Computed values

Compound  Symmetry  Case  Method  Remark  Result  experiment
C1 Ge2 Si7  R3m  -  HSE06  doubtful: it includes the strain energy of another functional's geometry  formation energy from the elements 0.27 eV/atom  -
Na1 Se1 Te1 Tl1  I2₁2₁2₁  -  HSE06  -  calculated minimum direct energy gap 1.432 eV  -
Li1 P1 Ru1 Zr1  F4̄3m  -  PBEsol on HSE06 bands + SOC  -  isotropically averaged electron mobility μ_e at 300 K 26.23 cm²/(V s); orientation-averaged mobility of holes at 300 K 104.0 cm²/(V s)  -
Pb3Mg2Se2Te3  Imm2  -  r²SCAN  -  m_h* (harmonic average over directions) 0.176 m0  -
Cs1 Lu1 S1 Te1  R3m  -  HSE06  -  calculated minimum direct energy gap 2.421 eV  -
Hg3 Mg1 S2 Te2  Amm2  -  r²SCAN  -  atomic volume 29.9 Å^3/atom  -
Au4 Br1 Cl1 K5 Rb1  Imm2  -  PBEsol+D3  -  formation energy from the elements -0.71 eV/atom  -
SiO2  C2  -2.4% biaxial strain in the (010) plane  HSE06  without LO-TO splitting  highest phonon wavenumber at q = 0 (without LO–TO splitting) 1241 1/cm  unstrained SiO2 (rutile (stishovite), P42/mnm): highest zone-centre phonon = 967 cm⁻¹ (Raman scattering)
Hf3 Se1 Te2  R32  -  LDA  -  elastic modulus C44 125.6 GPa; VRH Poisson's ratio 0.260; polycrystalline P-wave velocity 4.402 km s⁻¹; polycrystalline shear wave velocity 2.506 km s⁻¹; θ_D from elastic constants 300.7 K  -
As4 Ga5 P1  I4̄  -  r²SCAN+SOC  -  m_h* (harmonic average over directions) 0.136 m0  -
magnesium telluride (MgTe)  Fm3̄m  -  evGW0@r²SCAN  -  calculated E_g 1.50 eV  MgTe (phase not stated): band gap = 3.49 eV
TlSe-type indium monotelluride  -  -  r²SCAN  -  atomic volume 33.3 Å^3/atom  InTe (Fm-3m): volume = 29.22 Å³/atom (diffraction)
ZnPb2HgS4  P-42m  -  PBEsol  without LO-TO splitting  highest phonon wavenumber at q = 0 (without LO–TO splitting) 282 1/cm  -
ZnHg3S4  Amm2  -  HSE06  -  atomic volume 24.4 Å^3/atom  -
Cs2 I6 K1 La1  R3  -  r²SCANh  -  calculated E_g 4.72 eV  -
Mo1 Ni1 Ti2  P4/mmm  -  EAM (force field)  without LO-TO splitting  highest phonon wavenumber at q = 0 (without LO–TO splitting) 256 1/cm  -
TaNb3As4P4  P1  -  optB88-vdW  doubtful: it includes the strain energy of another functional's geometry  mixing energy relative to NbAsP and TaAsP in the C2/m structure -0.474 meV/atom  -
Cs2RbTlCl4  I4/mmm  -1% uniaxial strain along [001]  PBEsol  -  E(ε) − E(0) 0.533 meV/atom; σ (uniaxial, tension positive) -0.396 GPa  -
Cd1 Hg1 Mg1 S3  P4̄m2  -  PET-OMAD-S (machine-learned potential)  -  atomic volume 24.1 Å^3/atom  -
RbRaF6  Pm-3  -2% uniaxial strain along [001]  PBEsol  -  N(E) within ~0.2 eV of E_F 1.355 states/eV per atom; E(ε) − E(0) 0.603 meV/atom; σ (uniaxial, tension positive) -0.613 GPa  -
Hf1 Mg4 O8 Si1  F4̄3m  -  PBEsol  -  static ε_r 9.6  -
Br6 In2 K1 Y1  R3  -  PET-OMat-S (machine-learned potential)  -  elastic modulus C44 4.75 GPa; VRH Poisson's ratio 0.363; polycrystalline P-wave velocity 2.157 km s⁻¹; polycrystalline shear wave velocity 1.001 km s⁻¹; θ_D from elastic constants 98.21 K  -
hafnium oxide (HfO₂)  Pbcn  -  PBEsol  -  formation energy from the elements -3.53 eV/atom  HfO2 (phase not stated): formation enthalpy = -271.1 kcal/mol (298 K)
Al1 B3 P2 Sb2  Cmm2  -  LAK  -  formation energy from the elements 0.18 eV/atom  -
C2 Zr3  P3̄m1  +1.5% (112̄0) biaxial strain  LDA  -  N(E) within ~0.2 eV of E_F 0.472 states/eV per atom; E(ε) − E(0) 6.349 meV/atom; mean in-plane stress σ_∥ (positive = tensile) 4.623 GPa  -
Ca1 Cu2 S4 Si1  I4̄2m  -  PET-OMAD-S (machine-learned potential)  -  atomic volume 19.0 Å^3/atom  -
Ca2 Cd1 Pd2  Immm  -  HISS  -  calculated E_g 0.00 eV  -
trigonal AgC2N3  P3121  -  TM  -  atomic volume 13.0 Å^3/atom  AgC2N3 (Pnma): volume = 14.53 Å³/atom (diffraction)
F6 Hf1 Mg1  Fm3̄m  -  r²SCAN  -  calculated E_g 8.37 eV  -
Nb6 Ti1 Zr2  Fmmm  at 9 GPa  r²SCAN+D3(BJ)  -  calculated E_g 0.00 eV  -
Li1 Mg1 O4 V1  Cmcm  -  PET-OMAD-S+D3(BJ) (machine-learned potential)  -  atomic volume 10.4 Å^3/atom  volume = 10.80 Å³/atom (293 K, diffraction)
hexagonal zirconium monoxide  -  +1.6% uniaxial deformation along [11̄00]  PBEsol  -  calculated E_g 0.00 eV  -